First-principles data

ordered Hf<sub>0.75</sub>Zr<sub>0.25</sub>N (space group Cmmm, orthorhombic), external pressure of 1.5 GPa / PET-MAD-S 1.6 (machine-learned potential) / V/N 11.7 A^3/atom
ScBP<sub>2</sub> (space group Amm2, orthorhombic), external pressure of 4 GPa / PET-OMAD-S (machine-learned potential) / V/N 14.7 A^3/atom
Ni<sub>4</sub>B<sub>6</sub>O<sub>15</sub> (space group R3, rhombohedral) / PBE+U / V/N 11.1 A^3/atom
SrCaFeNbO6 (space group F-43m), at 10 GPa / PBE / V/N 11.2 A^3/atom
Ta<sub>5</sub>W (space group P2/m, monoclinic) / EAM (force field) / V/N 17.6 A^3/atom
C16 NiZr<sub>2</sub> (space group I4/mcm, tetragonal), -4.5% uniaxial strain parallel to [100] / EAM (force field) / V/N 17.7 A^3/atom [experimental value: unstrained NiZr2 (I4/mcm): volume 18.32 Å³/atom (diffraction)]
ordered InP<sub>0.4</sub>As<sub>0.4</sub>Sb<sub>0.2</sub> (space group I-4m2, tetragonal) / PBE / V/N 29.6 A^3/atom
NbTaVC<sub>3</sub> (space group C2/m, monoclinic), C2/m atomic arrangement with 56% mixed pairs / PBEsol / V/N 10.3 A^3/atom